DFT results

Compound  Space group  Case  measured  Theory  Cell volume per atom [Å³ per atom]
GeC$_{7}$  P$\bar{4}$3m  (001) biaxial strain, ε = -0.5%  -  PET-MAD-S 1.6+D3(BJ) (machine-learned potential)  7.1
GeSe  F$\bar{4}$3m  -  GeSe (Pnma): volume 22.57 Å³/atom (diffraction)  DFT (LDA)  29.1